DFT results

Compound; Symmetry; Case; Functional; Remark; Result; experiment
CdAgCa2; Fm-3m, no. 225; -; HSE12s; -; "density of states within about 0.2 eV of the Fermi energy 0.810 states/eV per atom; average Fermi velocity 6.361 10⁵ m/s; G_VRH 15.38 GPa; Hill-averaged Young's modulus 39.71 GPa; stiffness matrix element C11 45.46 GPa; stiffness matrix element C12 24.76 GPa"; -
Ag10ZrHf; I4/mmm, no. 139; -; DFT (PBEsol); -; ΔEf 0.00 eV atom⁻¹; -
Al4In4NAs7; R3m, no. 160; at 2 GPa; GAM; -; atomic volume 24.6 A^3/atom; -
magnesium oxide; I4/m, no. 87; -; MS1; -; atomic volume 14.1 A^3/atom; MgO (Fm-3m): volume 9.34 Å³/atom (296 K, diffraction)
barium zincate; R-3m, no. 166; at 3 GPa; DFT (PBEsol); without LO-TO splitting; top zone-centre optical mode 769 1/cm; -
Rb4CsI2Cl3; Immm, no. 71; -; DFT (LDA); -; "harmonic mean of the directional hole effective masses 1.175 m_0; highest zone-center phonon frequency of the computed cell 148.8 1/cm"; -
Sr4Ir4CdInSi2; I4mm; -; hybrid DFT (HSE06); -; ΔEf -0.56 eV atom⁻¹; -
AlGa2InP4; P-42m, no. 111; -0.5% biaxial strain in the (001) plane; DD-r²SCANH; -; theoretical lowest direct band-gap energy E_dir 2.349 eV; -
AlGa2As3; Cmc21, no. 36; -; PET-OMat-S (machine-learned potential); without LO-TO splitting; top zone-centre optical mode 342 1/cm; -
hexagonal cadmium telluride; -; +4.5% shear strain between [11-20] and [1-100]; DFT (PBEsol); -; theoretical electronic band gap 0.59 eV; CdTe (P63mc): band gap 1.47 eV (film, UV-Vis absorption)
AuNaRb2O; P4/mmm, no. 123; -; SOGGA11; -; ΔEf -0.32 eV atom⁻¹; -
InPd2Mn; Fm-3m, no. 225; +0.75% biaxial strain in the (001) plane; WC; -; "density of states within about 0.2 eV of the Fermi energy 0.484 states/eV per atom; average Fermi velocity 6.993 10⁵ m/s; spin polarization around the Fermi energy -22.32 %; highest spin magnetic moment among all atomic sites 3.971 μB"; unstrained InPd2Mn (Fm-3m): ordered moment 4.3 μB (powder, for Mn, neutron diffraction)
bcc niobium; -; -1.5% uniaxial strain along [001]; GFN1-xTB (tight binding); -; atomic volume 19.0 A^3/atom; unstrained Nb (Im-3m): volume 17.98 Å³/atom (diffraction)
V8Au; I4/mmm; -1% biaxial strain in the (001) plane; PET-OMat-S (machine-learned potential); -; atomic volume 13.8 A^3/atom; -
rock-salt cadmium oxide; -; -2.4% uniaxial strain along [001], other dimensions held; DFT (LDA); without LO-TO splitting; top zone-centre optical mode 358 1/cm; unstrained CdO (rocksalt, Fm-3m): highest zone-centre phonon 262 cm⁻¹ (infrared measurements)
Li6S2Se; I4/mmm, no. 139; -; DFT (LDA); -; atomic volume 15.6 A^3/atom; -